We ran PET-OMat-S (machine-learned potential) on a neutral tantalum-on-iron antisite defect (Ta_Fe) (site 3 of 3) in HfTaFe4 (space group P-3m1) (36-atom cell, from the pure elements) and found that its defect formation energy is 0.84 eV.
When the (100) Hf2Ni2Sn surface (space group P4_2/mnm) (10.5 Å film) is calculated with hybrid DFT (HSE06), the calculated band gap is 0.00 eV.
We ran SevenNet-l3i5 (machine-learned potential) on the neutral iodine self-interstitial (I_i) in Zn3AsBr2I (space group Pm) (28-atom cell, from the pure elements) and found that its defect formation energy is 0.49 eV.
When iron at the manganese position (Fe_Mn) in Mn2Ni5Si (space group Pbam) (1 in 8) is calculated with DFT (r2SCAN), the lattice constant a is 4.960 Å, the lattice constant b is 9.805 Å, the lattice constant c is 3.712 Å, the mean distance from the doped site to its 12 nearest neighbours is 2.515 Å and the change in volume per atom is -0.112 %.
We ran HSE06+D3 on an atomically thin sheet of Hf2TiS5Se (space group Cm) (3 layers) and found that its calculated band gap is 1.23 eV.
We ran hybrid DFT (HSE06) on manganese at the copper position (Mn_Cu) (site 2 of 2) in BaCu3O4 (space group Cmmm) (1 in 12) (remark: doubtful) and found that its calculated widest gap near the Fermi level is 2.008 eV, its calculated gap between filled and empty levels is 0.000 eV, its net spin moment of the cell is 8 μB and its largest spin moment on one atom is 3.902 μB.
When Al4Te5S (space group Cm) is calculated with hybrid DFT (HSE06), the calculated band gap is 2.21 eV.
When the (001) CrAl2 surface (space group I4_1/amd) (11.5 Å film) is calculated with DFT (LDA) (remark: doubtful: it includes the strain energy of another functional's geometry), the surface energy is 1.91 J/m².
We ran hybrid DFT (HSE06) on the (11-20) surface of TaWN2 (space group P3m1) (4.5 Å film) and found that its work function is 3.57 eV.
When Fe substituting for P in Mg2PN3 (space group Cmc21) (1 in 6) is calculated with hybrid DFT (HSE06) (remark: doubtful: the run may have ended in a false, metastable or unconverged electronic or spin state), the calculated widest gap near the Fermi level is 2.834 eV, the calculated gap between filled and empty levels is 2.834 eV, the net spin moment of the cell is 1 μB and the largest spin moment on one atom is 0.837 μB. As measured, undoped Mg2PN3 (Cmc21) has a band gap of 5.0 eV (powder, diffuse reflectance).
When Ir5RhAl6 (space group Cmmm) is calculated with MS0 (remark: doubtful: it includes the strain energy of another functional's geometry), the energy of formation is -1.06 eV per atom.
We ran mBEEF on the (001) YFeAl4 surface (space group Pmma) (6.7 Å film) (remark: doubtful: it includes the strain energy of another functional's geometry) and found that its surface energy is 1.45 J/m².
We ran r2SCAN+D4 on sulfur at the arsenic position (S_As) (next to 4 Ga) in InGa2As3 (space group P31m) (1 in 18) and found that its calculated widest gap near the Fermi level is 0.260 eV and its calculated gap between filled and empty levels is 0.000 eV.
When silicon at the gallium position (Si_Ga) in Y2Co4GaGe3 (space group P-4m2) (1 in 4) is calculated with optB88-vdW, the density of states within about 0.4 eV of the Fermi level is 0.773 states/eV per atom.
When Fe3Co2 (space group I4/mmm) is calculated with EAM (force field) (remark: without LO-TO splitting), the top optical phonon is 283 cm⁻¹.
We ran vdW-DF2 on aluminum at the tin position (Al_Sn) (site 1 of 3) in Sn3Ge5 (space group Pmm2) (1 in 12) and found that its density of states within about 0.4 eV of the Fermi level is 0.155 states/eV per atom.